First-principles data

According to r²SCAN, the (123) surface plane of scheelite-type LuVO4 has a surface energy γ of 1.1 J/m^2.
According to harmonic phonons in HSE06 (as a correction to r2SCAN's), Na2ZrTeO6 (P21/c) (element: Zr) has a HSE06 frequency of the softest zone-centre optic mode (negative when imaginary) of 104 cm⁻¹, a HSE06 highest zone-center phonon frequency without the non-analytical correction of 870 cm⁻¹, a HSE06-calculated lowest vibrational frequency among modes that double the unit cell (negative for an unstable mode) of 75 cm⁻¹, a HSE06 most negative phonon frequency (0 if no imaginary modes) of 0 cm⁻¹, a highest HSE06 phonon frequency of 877 cm⁻¹ and an average phonon frequency (HSE06) of 349 cm⁻¹.
According to r2SCAN's bands fitted to HSE06's (with spin-orbit coupling), Sr3GeBr2 (C2/m) (temperature: 600, bands: hse06, carriers: holes, doping: 19) has an electronic band gap used (HSE06 hybrid functional, spin-orbit effects included) of 0.64 eV.
According to HSE, ZnCN2 (I-42d) has a highest principal lattice thermal conductivity at 300 K from the Peierls–Boltzmann equation with the HSE06 hybrid functional of 8.44 W/(m K).
At the r²SCAN level, Hf4NiIr (F-43m) shows a heat of formation of -0.6 eV/atom.
At the r²SCAN level, CaHf3N4 (P63/mmc) shows a ρ of 10.73 g cm⁻³, a formation energy ΔE_cp relative to the most competing phases of 24 meV/atom, an energy of cohesion of 6.94 eV/atom and an electronic DOS g(E_F) of 0.19 per eV per atom.
At the GGA-PBEsol level, the (01-12) surface plane of InTiN2 (R-3m) shows a surface energy γ of 0.5 J/m^2.
According to an independent-particle absorption spectrum (r2SCAN+U, shifted to HSE06's gap), stoiberite (Cu5V2O10) (gap: HSE06, wavelength: 589, thickness: 30) has a calculated absorption onset relative to the band gap of 0.13 eV, a n(589 nm) of 2.35 and a birefringence at a wavelength of 589 nm of 0.130.
According to r²SCAN, the (110) surface of SiS2 (Fd-3m) has a surface energy γ of 0.3 J/m^2.
According to r²SCAN, the (20-21) surface of Fe2Zn (P-3m1) has a surface energy γ of 1.9 J/m^2.
According to G0W0 from r2SCAN, Au2Cd3In (P3m1) (start: r²SCAN) has a τ_e at 2 eV (G₀W₀) of 13.6 fs, a G0W0 electron inelastic mean free path at 2 eV of 14.8 nm, a τ_h at 2 eV (G₀W₀) of 9.8 fs, an inelastic mean free path (IMFP) of 2 eV holes from G₀W₀ of 9.5 nm and a G0W0 electron inelastic mean free path at 5 eV of 2.6 nm.
According to HSE, BaGa2SiS6 (P1) has a calculated lowest direct bandgap of 3.89 eV. When BaGa2SiS6 (trigonal, R3) is measured, the band gap is 3.75 eV.
At the Boltzmann equation in r2SCAN+U, with Pb's mass set to 51 level, PbVO3 (P4mm) (temperature: 300, mass of: Pb, mass: 51.0) (remark: without scattering by spins) shows a r2SCAN+U Boltzmann-transport lattice thermal conductivity κ_lat at 300 K, averaged over x, y and z, with the mass of one element artificially changed of 12.47 W/(m K), a κ_L along the highest-κ_L direction with one element's mass modified (BTE, r²SCAN+U, 300 K) of 15.18 W/(m K), a lattice thermal conductivity along the least conductive direction at 300 K (BTE, r2SCAN+U, atomic mass of one element modified) of 7.04 W/(m K), a κ_L,max/κ_L,min at 300 K with the mass of one element modified (r²SCAN+U, BTE) of 2.16, an isotopically pure κ_lat at 300 K (orientational average, phonon BTE, r²SCAN+U, mass substitution on one element) of 12.48 W/(m K) and an a-axis lattice thermal conductivity at 300 K (BTE, r2SCAN+U, atomic mass of one element modified) of 15.18 W/(m K).
At the r2SCANh level, Sc3GaO6 (R-3) shows a magnetic moment of 0.0 μB per atom.
According to r²SCAN, the (131) surface plane of Ta5B6 (Cmmm) has a surface energy γ of 3.0 J/m^2.
According to HSEsol, Ba4SbCl5 (Immm) has a V/N of 37 Å^3/atom.
According to r²SCAN, chalcopyrite BeSiAs2 (I-42d) has a LTC in the direction of easiest heat flow at 300 K from the phonon Boltzmann equation at the r2SCAN level of 124.73 W/(m K) and a r2SCAN isotope effect P = (κ_pure − κ_nat)/κ_nat on the lattice thermal conductivity at 300 K of 0.97 %.
At the r2SCAN+U level, CsBaCoF6 (F-43m) shows an ε_inf of 2.46, a frequency of the lowest-lying optic mode at the zone centre of 62 cm⁻¹ and a wavenumber of the highest vibrational mode at the Brillouin zone center with TO–LO splitting of 604 cm⁻¹.
According to G0W0 from r2SCAN, B20 RuGe (P213) (start: r²SCAN) has a minimum direct gap from r²SCAN-based G₀W₀ of 0.41 eV and an energy of the minimum direct gap above E_g in r²SCAN-based G₀W₀ of 0.12 eV. When RuGe (P213) is measured, the band gap is 0.15 eV (B20 cubic, ceramic, electrical resistivity).
According to r²SCAN, Nb3Co (Pm-3n) (remark: the magnetic order is undecided) has a largest local moment of 1.35 μB, a magnetization of 0.00 T, an absolute value of the spin polarization at E_F of 0.00 % and an energy of the lowest non-ferromagnetic order relative to the ferromagnetic state of 0.0 meV per magnetic atom.
At the HSE level, MgFeCrO4 (Imma) (remark: without scattering by spins) shows a 300 K lattice thermal conductivity (LTC) along a from the Peierls–Boltzmann equation using HSE06 of 29.88 W/(m K), a BTE-calculated LTC along the b axis at 300 K using HSE06 of 32.36 W/(m K), a c-axis lattice thermal conductivity at 300 K from the Boltzmann transport equation with HSE06 of 30.17 W/(m K), an isotopically pure mean κ_L at 300 K (HSE06, BTE) of 31.07 W/(m K) and a highest principal lattice thermal conductivity at 300 K from the Peierls–Boltzmann equation with the HSE06 hybrid functional of 32.36 W/(m K).
According to AMSET without the carriers' screening of phonons (r2SCAN's bands fitted to HSE06's, with spin-orbit coupling), AgZn2InS4 (I-4) (temperature: 600, bands: hse06, carriers: electrons, doping: 19) has an AMSET electron drift mobility at T = 600 K of 90 cm²/(V s), an AMSET-calculated n-type mobility at 600 K along the axis with the second-highest mobility of 89 cm²/(V s), a polar optical phonon (POP) fraction of intrinsic electron scattering at 600 K of 96 %, an intrinsic electron–polar-phonon scattering rate at 600 K of 90.1 per ps, a μ_e (n = 10¹⁹ cm⁻³, 600 K, AMSET) of 67 cm²/(V s) and a σ (AMSET, n_e = 10¹⁹ cm⁻³, T = 600 K) of 107 S/cm.
At the r2SCAN+rVV10 level, MgCdTe2 (P-4m2) shows a LTC in the direction of easiest heat flow at 300 K from the phonon Boltzmann equation at the r2SCAN level of 5.51 W/(m K) and a relative increase in κ_ph at T = 300 K with all elements monoisotopic (r²SCAN including dispersion forces) of 2.13 %.
At the r²SCAN level, chalcopyrite MgSiAs2 shows a V/N of 23 Å^3/atom.